When cupric selenide in Fm-3m is calculated with PBEsol, the a-axis lattice constant is 5.052 Å, the volumetric mass density is 7.340 g/cm3 and the average nearest-neighbour interatomic distance is 2.526 Å. In experiments on CuSe (P63/mmc), the density is 5.99 g/cm³ (298 K).

We ran PBE+D3(BJ) on Bi2Sr2CaCu2O8 in I4/mmm and found that its a-axis lattice constant is 3.724 Å, its lattice parameter c is 30.97 Å, its volumetric mass density is 6.869 g/cm3, its average nearest-neighbour interatomic distance is 2.154 Å, its d$_{min}$(Bi–first shell) is 2.054 Å and its maximum first-shell Bi–neighbour separation r$_{max}$ is 2.054 Å. In experiments on it, a = 3.825, c = 30.82 Å (powder X-ray diffraction) and the density is 6.4 g/cm³ (2212).

When V$_2$WMoS$_8$ (vanadium tungsten molybdenum sulfide) in P-6m2 is calculated with rev-vdW-DF2, the a-axis lattice constant is 3.165 Å, the lattice parameter c is 24.19 Å, the volumetric mass density is 5.050 g/cm3 and the average nearest-neighbour interatomic distance is 2.381 Å.

We ran PBEsol on ordered Hf$_{1.5}$Ti$_{0.5}$N in Amm2 and found that its a-axis lattice constant is 3.175 Å, its b lattice parameter is 7.498 Å, its lattice parameter c is 7.221 Å, its volumetric mass density is 11.81 g/cm3, its average nearest-neighbour interatomic distance is 2.149 Å and its d$_{min}$(N–first shell) is 2.092 Å.

When La2V2O9 in C2/m (at 2.5 GPa) is calculated with PBEsol, the a-axis lattice constant is 14.84 Å, the b lattice parameter is 3.697 Å, the lattice parameter c is 6.350 Å, the volumetric mass density is 5.214 g/cm3, the average nearest-neighbour interatomic distance is 1.906 Å and the d$_{min}$(La–first shell) is 2.259 Å.

When Bi2 Ge2 Te5 in Cm (-2% uniaxial strain along [010]) is calculated with PBEsol, the a-axis lattice constant is 13.59 Å, the b lattice parameter is 5.976 Å, the lattice parameter c is 9.576 Å, the volumetric mass density is 7.196 g/cm3, the average nearest-neighbour interatomic distance is 2.865 Å and the d$_{min}$(Te–first shell) is 2.743 Å. In the lab, unstrained Bi2 Ge2 Te5 (trigonal, P-3m1) shows a density of 7.244 g/cm³ (calculated from lattice parameters).

When Ge1 Pd1 Pt2 Si3 Ti1 in Pm (-1.5% uniaxial strain along [001]) is calculated with PBEsol, the a-axis lattice constant is 5.600 Å, the b lattice parameter is 3.587 Å, the lattice parameter c is 6.095 Å, the volumetric mass density is 9.514 g/cm3, the average nearest-neighbour interatomic distance is 2.452 Å and the d$_{min}$(Pd–first shell) is 2.421 Å.

When TmMnSi (thulium manganese silicide) in Pnma is calculated with PBE, the a-axis lattice constant is 6.853 Å, the b lattice parameter is 4.058 Å and the lattice parameter c is 7.657 Å.

When C9 Si7 in Pmm2 (at 2 GPa) is calculated with r2SCAN+rVV10, the a-axis lattice constant is 6.117 Å, the b lattice parameter is 6.217 Å, the lattice parameter c is 5.325 Å, the volumetric mass density is 2.499 g/cm3, the average nearest-neighbour interatomic distance is 1.681 Å and the d$_{min}$(C–first shell) is 1.501 Å.

When Ba$_4$Ti$_3$O$_{10}$ (barium titanium oxide) in Cmce (at 9 GPa) is calculated with r2SCAN, the a-axis lattice constant is 5.566 Å, the b lattice parameter is 5.566 Å, the lattice parameter c is 28.75 Å, the volumetric mass density is 6.359 g/cm3, the average nearest-neighbour interatomic distance is 2.133 Å and the d$_{min}$(Ba–first shell) is 2.642 Å.

We ran PBEsol on Nb$_2$TiVO$_8$ (niobium titanium vanadium oxide) in Cm (+1.5% uniaxial strain along [010]) and found that its a-axis lattice constant is 12.14 Å, its b lattice parameter is 3.958 Å, its lattice parameter c is 6.545 Å, its volumetric mass density is 4.546 g/cm3, its average nearest-neighbour interatomic distance is 1.897 Å and its d$_{min}$(V–first shell) is 1.849 Å.

We ran PBE on C3 Ge1 Si3 Sn1 in Pmm2 (-1.5% uniaxial strain along [100]) and found that its a-axis lattice constant is 3.091 Å, its b lattice parameter is 7.399 Å, its lattice parameter c is 4.798 Å, its volumetric mass density is 4.715 g/cm3, its average nearest-neighbour interatomic distance is 2.022 Å and its d$_{min}$(Si–first shell) is 1.885 Å.

When rock-salt AgCl in Fm-3m is calculated with LDA, the a-axis lattice constant is 5.355 Å, the volumetric mass density is 6.201 g/cm3, the average nearest-neighbour interatomic distance is 2.677 Å, the d$_{min}$(Cl–first shell) is 2.677 Å and the maximum first-shell Cl–neighbour separation r$_{max}$ is 2.677 Å. As measured, it has a = 5.549 Å (chlorargyrite, rock salt, 299 K, X-ray diffraction) and a density of 5.6 g/cm³ (cerargyrite).

When Al1 In1 P1 Sb1 in Pmm2 (+2.4% uniaxial strain along [001]) is calculated with PBEsol, the a-axis lattice constant is 4.173 Å, the b lattice parameter is 4.240 Å, the lattice parameter c is 6.148 Å, the volumetric mass density is 4.497 g/cm3, the average nearest-neighbour interatomic distance is 2.528 Å and the d$_{min}$(Al–first shell) is 2.441 Å.

We ran PBE on Nb$_2$CoInS$_2$ (niobium cobalt indium sulfide) in Pm (+1.5% biaxial strain in the (001) plane) and found that its a-axis lattice constant is 5.331 Å, its b lattice parameter is 3.338 Å, its lattice parameter c is 6.092 Å, its volumetric mass density is 6.929 g/cm3, its average nearest-neighbour interatomic distance is 2.359 Å and its d$_{min}$(In–first shell) is 2.579 Å.

We ran PBEsol on HfZrNb$_2$N$_4$ (hafnium zirconium niobium nitride) in P2/m (-1.6% biaxial strain in the (001) plane) and found that its a-axis lattice constant is 5.350 Å, its b lattice parameter is 3.100 Å, its lattice parameter c is 5.524 Å, its volumetric mass density is 9.805 g/cm3, its average nearest-neighbour interatomic distance is 2.204 Å and its d$_{min}$(Hf–first shell) is 2.197 Å.

When InGaSSe in R3m (-1.5% uniaxial strain along [11-20]) is calculated with r2SCAN+D3(BJ), the a-axis lattice constant is 3.802 Å, the lattice parameter c is 24.39 Å, the volumetric mass density is 4.868 g/cm3, the average nearest-neighbour interatomic distance is 2.482 Å, the d$_{min}$(Ga–first shell) is 2.462 Å and the maximum first-shell Ga–neighbour separation r$_{max}$ is 2.613 Å.

When Br1 Cl1 Ti1 in P4/nmm is calculated with PBE, the a-axis lattice constant is 4.580 Å, the lattice parameter c is 6.456 Å, the volumetric mass density is 4.002 g/cm3 and the average nearest-neighbour interatomic distance is 2.791 Å.

We ran PBE on Ca$_2$Fe$_6$P$_5$ (calcium iron phosphide) in I4/mmm and found that its a-axis lattice constant is 3.781 Å and its lattice parameter c is 25.22 Å.

When Fe2 O12 S3 in R-3 (+2% biaxial strain in the (0001) plane) is calculated with PBEsol, the a-axis lattice constant is 8.447 Å, the lattice parameter c is 21.97 Å, the volumetric mass density is 2.935 g/cm3, the average nearest-neighbour interatomic distance is 1.539 Å, the d$_{min}$(O–first shell) is 1.476 Å and the maximum first-shell O–neighbour separation r$_{max}$ is 1.482 Å. In the lab, unstrained Fe2 O12 S3 (R-3) shows a = 8.236, c = 22.166 Å. In the lab, unstrained Fe2 O12 S3 (rhombohedral, R-3) shows a density of 3.1 g/cm³ (298 K).

When MnFePdNi in P3m1 is calculated with PBEsol, the a-axis lattice constant is 2.550 Å, the lattice parameter c is 8.071 Å, the volumetric mass density is 10.08 g/cm3 and the average nearest-neighbour interatomic distance is 2.397 Å.

We ran PBEsol on strontium boride in Pm-3m and found that its a-axis lattice constant is 4.175 Å, its volumetric mass density is 3.478 g/cm3, its average nearest-neighbour interatomic distance is 1.889 Å, its d$_{min}$(B–first shell) is 1.692 Å and its maximum first-shell B–neighbour separation r$_{max}$ is 1.756 Å. Measurements on it find a = 4.193 Å and a density of 3.42 g/cm³ (X-ray density).

We ran PBEsol on the Ga-Al compound GaAl$_2$ in P-3m1 and found that its a-axis lattice constant is 2.870 Å, its lattice parameter c is 14.09 Å, its volumetric mass density is 4.089 g/cm3 and its average nearest-neighbour interatomic distance is 2.853 Å.

When ZrNiCu in P-62m (-1.5% uniaxial strain along [1-100]) is calculated with PBE, the a-axis lattice constant is 6.687 Å, the lattice parameter c is 3.480 Å, the volumetric mass density is 7.833 g/cm3, the average nearest-neighbour interatomic distance is 2.539 Å, the d$_{min}$(Zr–first shell) is 2.676 Å and the maximum first-shell Zr–neighbour separation r$_{max}$ is 2.948 Å.